DFT results

monoclinic TaNb3As2P2 (Cm, monoclinic), +1% (001) biaxial strain by PET-OMat-S (machine-learned potential) → volume 17 Å³/atom
orthorhombic Hf2Ni3Si4 (Cmce, orthorhombic), +1% (001) biaxial strain by DFT (r2SCAN) → volume 13 Å³/atom
orthorhombic ScB7P8 (Pmm2, orthorhombic) by r2SCAN+D3(BJ) → volume 17 Å³/atom
monoclinic HfW2TiO8 (P2/m, monoclinic) by MACE-MPA-0 (machine-learned potential) (remark: doubtful: it relaxed to a cell whose proportions differ from the given one's by over 8%) → volume 12 Å³/atom
4H-SiC (P63mc, hexagonal), initial space group P63mc by MEAM (force field) → volume 10 Å³/atom; vs experimental value: SiC (R3m): volume 10.33 Å³/atom (diffraction)
monoclinic HfPtSe4 (P2/m, monoclinic) by PBE+D3(BJ) → volume 22 Å³/atom
hcp Re by DFT (r2SCAN) → volume 15 Å³/atom; vs experimental value: volume 14.71 Å³/atom (diffraction)
monoclinic PdNi2ZnSb4 (P2/m, monoclinic), +1.5% (100) biaxial strain by MACE-MPA-0 (machine-learned potential) → volume 20 Å³/atom
monoclinic Li2BeSiO4 (Pc, monoclinic), +0.75% [010] uniaxial strain by CHGNet 0.3.0+D3(BJ) (machine-learned potential) → volume 9 Å³/atom; vs experimental value: unstrained Li2BeSiO4 (Pc): volume 8.88 Å³/atom (diffraction)
trigonal HfZr3Mo2N6 (P-3m1, trigonal), -0.5% (11-20) biaxial strain by PET-MAD-S 1.6 (machine-learned potential) → volume 12 Å³/atom
Re2Cr (P-3m1), -1.2% biaxial strain in the (10-10) plane by PET-MAD-S 1.6 (machine-learned potential) → volume 14 Å³/atom
orthorhombic LiGaAsCl (I212121, orthorhombic), under an applied pressure of 1.5 GPa by RPBE → volume 24 Å³/atom